HSE06@PBE predicts that GaAl3As3Sb [Cm, no. 8] (+4.5% shear strain between [001] and [010]) has a calculated E_gap of 1.34 eV.

BKS (force field) gives β-tridymite SiO2 [P63/mmc] (-0.8% biaxial strain in the (10-10) plane) an E_strained − E_unstrained of 1.644 meV/atom and a mean biaxial stress (tension positive) of -1.923 GPa.

DFT-PBE gives Zr6Pd6NiSi16 [Fm-3m, no. 225] a V/N of 15.7 Å^3/atom.

DFT-PBEsol predicts that NbP [P63/mmc] has a volumetric mass density of 6.502 g/cc, a ⟨d_NN⟩ of 2.491 Å, an a-axis lattice constant of 3.467 Å, a unit-cell parameter c of 12.15 Å and a ⟨d⟩ from the Nb site to its 6 NNs of 2.514 Å. Experimentally, NbP (β, I41md) has a density of 6.54 g/cm³ (X-ray).

DFT (r2SCAN) gives perovskite CaTiO3 [Pnma, no. 62] an a-axis lattice constant of 5.461 Å, a b of 7.639 Å, a unit-cell parameter c of 5.376 Å, a volumetric mass density of 4.026 g/cc, a ⟨d_NN⟩ of 2.036 Å and a distance from titanium to the closest atom in its first coordination shell of 1.955 Å. In experiments on it, a = 3.81 Å (perovskite, idealised cubic cell, true symmetry lower, on the paper's own axes) and the density is 3.98 g/cm³ (perovskite).

DFT-PBEsol predicts that a sheet of TiSSe (remark: doubtful) has an E_vac − E_CBM of 5.81 eV.

MACE-MPA-0 (machine-learned potential) predicts that ordered Sn0.5Si0.5C [P-4m2, no. 115] (+1.5% biaxial strain in the (110) plane) (remark: without LO-TO splitting) has a highest optical phonon frequency at Γ of 623 1/cm.

DFT-PBE gives LiAu2Sb2 [I4/mmm] a density of states N(E) averaged over approximately E_F ± 0.2 eV of 0.280 states/eV per atom.

PBE+D3 predicts that In5P4As [I-4] has a harmonic mean of the directional hole effective masses of 0.075 m₀.

PET-MAD-S 1.6 (machine-learned potential) predicts that trigonal PtBi2 [P31m, no. 157] (-3% biaxial strain in the (0001) plane, other dimensions held) has an E_strained − E_unstrained of 19.32 meV/atom and a mean biaxial stress (tension positive) of -4.334 GPa.

r²SCAN+D3(BJ) gives GeBr4 [P-43m] (+4.5% biaxial strain in the (001) plane, other dimensions held) an E_strained − E_unstrained of 3.577 meV/atom and a mean biaxial stress (tension positive) of 0.340 GPa.

DFT (r2SCAN) predicts that Sr2LaNi4O8 [Amm2, no. 38] has a largest on-site spin moment of 1.540 μB.

rigid-ion Morse (force field) predicts that cubic SrTiO3 (started as Pmmm) has an energy relative to the Pm-3m phase of 0.00 meV/atom.

TPSS gives CsAu3O2 [P-3m1, no. 164] (-0.75% biaxial strain in the (10-10) plane) (remark: doubtful) an effective mass of electrons of 1.81 m₀.

HSE03 gives KInF4 [I-4m2, no. 119] (on the lattice of KGaF4) a calculated E_gap of 5.92 eV.

SevenNet-0 (machine-learned potential) gives wurtzite ZnO [P63mc] (-0.75% biaxial strain in the (0001) plane) a V/N of 12.3 Å^3/atom. Experimentally, unstrained ZnO (P63mc) has a volume of 11.80 Å³/atom (diffraction).